First-principles data

## Al3Ga3Sc2N8 in Pm, #6
PET-OMAD-S (machine-learned potential) results
VRH shear modulus G: 76.20 GPa
E_VRH: 199.4 GPa
polycrystalline Poisson's ratio ν (Hill average): 0.309
polycrystalline longitudinal sound velocity: 7.946 km/s
aggregate shear-wave velocity V_S: 4.180 km/s
Debye temperature (elastic): 612.8 K

## Mo3TaS6Se2 in P3m1, -4.5% biaxial strain in the (0001) plane
PBE+D3(BJ) results
electronic DOS in a window of about ±0.4 eV centered on the Fermi energy: 0.203 states/eV per atom
E(ε) − E(0): 66.18 meV atom⁻¹
avg. in-plane stress (+ = tension): -13.80 GPa

## Ga3As2Sb in P3m1, #156
DFT-PBEsol results
remark: doubtful
C13: 30.26 GPa
C33: 127.9 GPa
C44: 33.49 GPa

## AgP2BiTe6, 2D form
HSE06+D3(BJ) results
calculated direct band gap: 1.379 eV

## GaS, 2D form, with the lattice vectors of GaSe
PW91 results
effective mass of electrons: 0.19 m_0

## VTe2, 2D form, biaxially strained in plane by +2%
DFT (LDA) results
workfunction: 4.90 eV

## β-Si3N4, +2.25% (0001) biaxial strain
GFN1-xTB (tight binding) results
cell volume per atom: 11.7 Å³/atom
experimental value: unstrained Si3N4 (P63/m): volume = 10.40 Å³/atom (295 K, diffraction)

## ZnMn in Pm-3m, #221
DFT-PBEsol results
electronic DOS in a window of about ±0.2 eV centered on the Fermi energy: 0.536 states/eV per atom
average v_F: 3.065 10⁵ m/s
spin polarization near the Fermi level: -56.26 %
maximum local spin moment: 2.716 μB
experimental value: Mn0.50Zn0.50 (alloy, β1, CsCl type, Pm-3m): ordered moment = 3.4 μB (for Mn, canted, total Mn moment, neutron diffraction)

## Co7Ti4Si6 in Im-3m, #229
MACE-MPA-0 (machine-learned potential) results
frequency of the lowest Γ-point optical mode (negative values denote imaginary frequencies): 112.0 cm-1

## ReW3S4Se4 in P3m1, #156
PBE+D3(BJ) results
lattice parameter a: 3.205 Å
c-axis length: 24.91 Å
density ρ: 8.855 g/cc
average nearest-neighbor distance: 2.447 Å

## anti-Ruddlesden-Popper Sr4Sb2O
SevenNet-0 (machine-learned potential) results
cell volume per atom: 30.9 Å³/atom

## MoVN2 in P-3m1, #164
DFT-r2SCAN results
electronic DOS in a window of about ±0.2 eV centered on the Fermi energy: 0.479 states/eV per atom

## AlSc2N3 in P-3m1
DFT-PBEsol results
heat of formation: -1.80 eV per atom

## Mn2CoSrO6 in C2/m, #12
PBE+U results
cell volume per atom: 11.1 Å³/atom

## Co2RhIr in R-3m, #166, under +2.25% shear between [0001] and [1-100]
vdW-DF2 results
magnetic moment per atom: 1.18 μB per atom

## wurtzite GaN, (11-20)-plane biaxial strain: +3%, cell clamped out of plane
HSE06@PBE results
calculated energy band gap: 2.57 eV
experimental value: unstrained GaN (2H, P63mc): band gap = 3.39 eV (300 K)